Computed values

formula	symmetry	case	theory	remark	result	measured
MgZn2-type KAg2	-	substitutional Rb on the K site, 1 in 12	HSE06	-	density of states within about 0.4 eV of the Fermi level 0.275 states/eV per atom	-
CrIr	Pmma	(100) surface plane, 12.5 Å film	PBEsol	-	surface energy 2.89 J/m2	-
Mn6Al2GaB6	C2/m	-	SevenNet-l3i5 (machine-learned potential)	-	volume 9.2 Å³/atom	-
Pd4Au3Al	I4/mmm	-	PBEsol	-	density of states within about 0.4 eV of the Fermi level 0.366 states/eV per atom	-
Mg4PdAg2Sn	R-3m	neutral tin on the magnesium site (Sn_Mg) (14-fold site), 32-atom cell	r²SCAN	-	mean outward shift of the defect site's first shell of neighbours 0.035 Å; largest shift of a host atom 0.294 Å	-
AsS2	C2	-	HISS	-	calculated smallest direct gap 3.527 eV; hole mass (harmonic mean over directions) 0.752 m_e	-
Y2PtSi	P21/m	(001) surface, 14.6 Å film	r2SCAN+SOC	-	work function 2.31 eV	-
CaAuIn	Pnma	(100) surface plane, 7.3 Å film	PBEsol	-	density of states within about 0.2 eV of the Fermi level 0.610 states/eV per atom	-
V5Ga3	I-4m2	(100) surface, 9.1 Å film	r2SCAN+SOC	-	calculated band gap 0.00 eV	-
Al7P2AsSb4	R3m	-	LC-ωPBE	-	calculated widest gap near the Fermi level 5.752 eV; calculated gap between filled and empty levels 5.752 eV	-
MoAl4	I4/m	-	r²SCAN	-	lattice constant a 6.557 Å; lattice constant c 3.507 Å; density 4.491 g/cm³; mean distance to the nearest neighbour 2.663 Å; shortest distance between two atoms 2.652 Å	MoAl4 (Cm): density = 4.287 g/cm³ (X-ray)
ZrNiAuAl	P-6m2	neutral zirconium vacancy (V_Zr) (8-fold site), 32-atom cell	r²SCAN	-	density of states within about 0.4 eV of the Fermi level 0.478 states/eV per atom	-
Sc6Au5Ag	Cmmm	(010) surface, 7.2 Å film	PBEsol	-	work function 3.63 eV	-
SrAu2In	P6_3/mmc	neutral hydrogen in an interstitial position (H_i), 32-atom cell, from the pure elements	r²SCAN	-	defect formation energy -0.11 eV	-
La2NiGa8	Cmmm	zinc incorporated on the gallium sublattice (Zn_Ga) (site 2 of 3), 1 in 24	LDA	doubtful: it includes the strain energy of another functional's geometry	substitution energy 0.33 eV	-
MnP-type PdSi	Pnma	Zn substituting for Pd, 1 in 16	r²SCAN	-	substitution energy 2.08 eV	-
Cs4RhO4	I4/m	(100) surface plane, 17.2 Å film	PBEsol	not the ground state	calculated band gap 0.25 eV	-
YWN3	C2/m	(010) surface plane, 5.3 Å film	MS-PBEl	-	ionization energy 5.00 eV	-
1T-VS2	-	-	BEEF-vdW	-	density of states within about 0.4 eV of the Fermi level 0.631 states/eV per atom; spin polarisation near the Fermi level 18.54 %; largest spin moment on one atom 0.707 μB	-
Cu2O	Cmcm	(110) surface plane, 13.1 Å film	r2SCAN+rVV10	-	ionization energy 5.52 eV	Cu2O (Pn-3m): ionisation energy = 5.15 eV (photoemission threshold)
TaSe4	C2/c	-	OFR2	-	density of states within about 0.4 eV of the Fermi level 0.270 states/eV per atom	-
ZrPtS3Te	P3m1	neutral S-on-Te antisite, 24-atom cell	HISS	-	calculated widest gap near the Fermi level 0.975 eV; calculated gap between filled and empty levels 0.975 eV	-
Cu3AsSe4	P-43m	-	r2SCAN+D4	-	energy of formation -0.17 eV/atom	Cu3AsSe4 (I-42m): formation enthalpy = -146.3 kJ/mol (powder, 298 K, EMF)
Sr2PbSnO6	P2_1/c	bismuth incorporated on the lead sublattice (Bi_Pb), 1 in 4	WC	-	substitution energy -0.13 eV	-
1T-PtTe2	-	bismuth incorporated on the platinum sublattice (Bi_Pt), 1 in 9	r2SCAN-L	doubtful: it includes the strain energy of another functional's geometry	substitution energy 1.62 eV	-
TiAg2Al	-	(110) surface slab, about 8 Å thick, with Nb for the outermost Ti	HSE06	-	work function 4.32 eV	-
Mg3La4Y	P4/mmm	lutetium incorporated on the yttrium sublattice (Lu_Y), 1 in 4	r2SCAN+D3(BJ)-ATM	-	density of states within about 0.4 eV of the Fermi level 1.124 states/eV per atom	-
Hg4STe3	P-4m2	Sb substituting for Te (site 2 of 2), 8.33% Sb	HSE06	doubtful: the moment doesn't fit the electron count, so bands are partly filled on this k-mesh	calculated gap between filled and empty levels 0.000 eV; net spin moment of the cell 0.749 μB; largest spin moment on one atom 0.233 μB	-
V3WRu2	-	(010) surface slab, about 13 Å thick ({110} on the underlying cubic axes), with Mn for the outermost Ru	HSEsol	-	work function 4.98 eV	-
PtNi3Al6	P3m1	(11-20) surface, 8.1 Å film	PBEsol	-	work function 4.75 eV	-
In2GaP2As	Cm	-	r²SCAN	-	lattice constant a 13.65 Å; lattice constant b 4.100 Å; lattice constant c 5.837 Å	-
InTe	C2/m	lead incorporated on the indium sublattice (Pb_In) (site 2 of 3), 1 in 18	r2SCAN+rVV10+SOC	doubtful: it includes the strain energy of another functional's geometry	substitution energy 0.99 eV	-